trigonal GaScN<sub>2</sub> (P3m1, trigonal) by DFT-PBEsol (remark: without LO-TO splitting) -> highest phonon wavenumber at q = 0 (without LO–TO splitting) 617 1/cm
cubic Ag<sub>3</sub>NbS<sub>4</sub> (P-43m, cubic) by DFT-r2SCAN (remark: without LO-TO splitting) -> highest phonon wavenumber at q = 0 (without LO–TO splitting) 389 1/cm
tetragonal CuGa (P4/mmm, tetragonal) by DFT-PBE (remark: without LO-TO splitting) -> highest phonon wavenumber at q = 0 (without LO–TO splitting) 173 1/cm
orthorhombic Mn<sub>2</sub>Fe<sub>3</sub>Co<sub>7</sub> (Fmmm, orthorhombic) by MEAM (force field) (remark: without LO-TO splitting) -> highest phonon wavenumber at q = 0 (without LO–TO splitting) 294 1/cm
zincblende SiGe, -2.25% (001) biaxial strain, out-of-plane dimension fixed by DFT-PBE (remark: without LO-TO splitting) -> highest phonon wavenumber at q = 0 (without LO–TO splitting) 418 1/cm; vs measured: Si0.5Ge0.5 (diamond-type random alloy, Fd-3m): highest zone-centre phonon 490 cm⁻¹ (film, 300 K, Raman scattering)
cubic K<sub>3</sub>Sb (Fm-3m, cubic), P = 4 GPa by DFT (LDA) (remark: without LO-TO splitting) -> highest phonon wavenumber at q = 0 (without LO–TO splitting) 150 1/cm
trigonal GaAlNP (P3m1, trigonal) by PET-OMat-S (machine-learned potential) (remark: without LO-TO splitting) -> highest phonon wavenumber at q = 0 (without LO–TO splitting) 643 1/cm
tetragonal TaAs (I4<sub>1</sub>md, tetragonal), (001) plane strained biaxially by -1% by MACE-MPA-0 (machine-learned potential) (remark: without LO-TO splitting) -> highest phonon wavenumber at q = 0 (without LO–TO splitting) 266 1/cm; vs measured: TaAs (I41md): highest zone-centre phonon 261 cm⁻¹ (at room temperature, by polarised Raman scattering, on a single crystal)
rhombohedral MnP<sub>2</sub>FeO<sub>6</sub> (R3, rhombohedral) by SevenNet-l3i5 (machine-learned potential) (remark: without LO-TO splitting) -> highest phonon wavenumber at q = 0 (without LO–TO splitting) 1136 1/cm
tetragonal Pb<sub>2</sub>ZrTaO<sub>6</sub> (P4/mmm, tetragonal) by MACE-MPA-0 (machine-learned potential) (remark: without LO-TO splitting) -> highest phonon wavenumber at q = 0 (without LO–TO splitting) 602 1/cm
cubic Cs<sub>2</sub>IBr (Fm-3m, cubic) by DFT-PBEsol (remark: without LO-TO splitting) -> highest phonon wavenumber at q = 0 (without LO–TO splitting) 70 1/cm
PbSiCl6 (C2) by MACE-MPA-0+D3(BJ) (machine-learned potential) (remark: without LO-TO splitting) -> highest phonon wavenumber at q = 0 (without LO–TO splitting) 374 1/cm
rhombohedral HgZnSSe (R3m, rhombohedral), P = 2 GPa by Stillinger-Weber (force field) (remark: without LO-TO splitting) -> highest phonon wavenumber at q = 0 (without LO–TO splitting) 437 1/cm
hexagonal Ge<sub>3</sub>Si (P-6m2, hexagonal), -2% [0001] uniaxial strain by DFT (LDA) (remark: without LO-TO splitting) -> highest phonon wavenumber at q = 0 (without LO–TO splitting) 479 1/cm
monoclinic HfWV<sub>2</sub>Si<sub>4</sub> (Pm, monoclinic) by PET-OMat-S (machine-learned potential) (remark: without LO-TO splitting) -> highest phonon wavenumber at q = 0 (without LO–TO splitting) 450 1/cm
cubic Pt<sub>3</sub>Au (Pm-3m, cubic) by PET-OMAD-S (machine-learned potential) (remark: without LO-TO splitting) -> highest phonon wavenumber at q = 0 (without LO–TO splitting) 186 1/cm
cubic LiI, P = 1 GPa by PET-OMat-S (machine-learned potential) (remark: without LO-TO splitting) -> highest phonon wavenumber at q = 0 (without LO–TO splitting) 150 1/cm; vs measured: LiI (Fm-3m): highest zone-centre phonon 144 cm⁻¹ (film, far-infrared transmission)
orthorhombic MgAl<sub>3</sub> (Cmmm, orthorhombic), (001) plane strained biaxially by +1.5% by DFT-PBEsol (remark: without LO-TO splitting) -> highest phonon wavenumber at q = 0 (without LO–TO splitting) 316 1/cm
luzonite-type AlGa<sub>3</sub>As<sub>4</sub> by DFT-PBEsol (remark: without LO-TO splitting) -> highest phonon wavenumber at q = 0 (without LO–TO splitting) 354 1/cm
Cd2STe (P3m1), -0.75% biaxial strain in the (0001) plane by PET-OMAD-S (machine-learned potential) (remark: without LO-TO splitting) -> highest phonon wavenumber at q = 0 (without LO–TO splitting) 257 1/cm
trigonal CdZnSSe (P3m1, trigonal), -2.4% [0001] uniaxial strain by Stillinger-Weber (force field) (remark: without LO-TO splitting) -> highest phonon wavenumber at q = 0 (without LO–TO splitting) 427 1/cm
brookite TiO<sub>2</sub>, (100) plane strained biaxially by -1.5% by GFN1-xTB (tight binding) (remark: without LO-TO splitting) -> highest phonon wavenumber at q = 0 (without LO–TO splitting) 773 1/cm; vs measured: unstrained TiO2 (rutile, P42/mnm): highest zone-centre phonon 826 cm⁻¹ (Raman-active B2g mode)
zincblende CuCl (F-43m, cubic) by GFN1-xTB (tight binding) (remark: without LO-TO splitting) -> highest phonon wavenumber at q = 0 (without LO–TO splitting) 218 1/cm; vs measured: highest zone-centre phonon 173 cm⁻¹ (single crystal, 80 K, Raman)
trigonal GaIn<sub>2</sub> (P-3m1, trigonal) by DFT-PBEsol (remark: without LO-TO splitting) -> highest phonon wavenumber at q = 0 (without LO–TO splitting) 118 1/cm
Zn2N (R-3m) by PBE+D3(BJ) (remark: without LO-TO splitting) -> highest phonon wavenumber at q = 0 (without LO–TO splitting) 331 1/cm
BN (Fmm2), +2% uniaxial strain along [010] by GFN1-xTB (tight binding) (remark: without LO-TO splitting) -> highest phonon wavenumber at q = 0 (without LO–TO splitting) 1255 1/cm; vs measured: unstrained BN (hexagonal, AA' stacking, P63/mmc): highest zone-centre phonon 1367 cm⁻¹ (infrared spectroscopy)
TiNiAl2 (Pmc21) by EAM (force field) (remark: without LO-TO splitting) -> highest phonon wavenumber at q = 0 (without LO–TO splitting) 318 1/cm
trigonal ZrCrN<sub>2</sub> (P-3m1, trigonal) by MACE-MPA-0 (machine-learned potential) (remark: not the ground state; without LO-TO splitting) -> highest phonon wavenumber at q = 0 (without LO–TO splitting) 477 1/cm
TaNbC2 (P-6m2) by PET-MAD-S 1.6 (machine-learned potential) (remark: without LO-TO splitting) -> highest phonon wavenumber at q = 0 (without LO–TO splitting) 694 1/cm
GeSi7 (P-43m), -0.75% biaxial strain in the (001) plane by Tersoff (force field) (remark: without LO-TO splitting) -> highest phonon wavenumber at q = 0 (without LO–TO splitting) 534 1/cm
tetragonal Al<sub>3</sub>AsSb<sub>2</sub> (I-4m2, tetragonal) by DFT-PBEsol (remark: without LO-TO splitting) -> highest phonon wavenumber at q = 0 (without LO–TO splitting) 349 1/cm
trigonal Ge<sub>5</sub>Si<sub>3</sub> (P3m1, trigonal), -1.6% [11-20] uniaxial strain by GFN1-xTB (tight binding) (remark: without LO-TO splitting) -> highest phonon wavenumber at q = 0 (without LO–TO splitting) 440 1/cm